First-principles data

## tetragonal ZrGeO4 in P-4m2
SevenNet-0 (machine-learned potential) results
remark: without LO-TO splitting
maximum zone-center phonon frequency (no LO-TO splitting): 674 cm^-1
experimental value: ZrGeO4 (I41/a): highest zone-centre phonon = 802 cm⁻¹ (powder, Raman spectroscopy)

## rhombohedral SiGe in R-3m, ε_biax = -1.5% in the (11-20) plane
GFN1-xTB (tight binding) results
remark: doubtful: the gap is so narrow that the bands may be crossed or inverted
calculated bandgap: 0.1 eV
experimental value: Si0.5Ge0.5 (alloy, amorphous): optical gap = 1.43 eV (film, hydrogenated a-Si,Ge:H, about 50 at.% Ge, magnetron sputtered, Tauc plot)

## L12 ZrIr3
r2SCAN meta-GGA results
wavenumber of the lowest-lying optical phonon at the Brillouin zone centre (negative if imaginary): 138.4 cm^-1

## Cs2Cu2Br3Cl3 in Fmm2, on the lattice of Cs2Au2Br3Cl3
DFT (PBEsol) results
me*: 0.64 m_0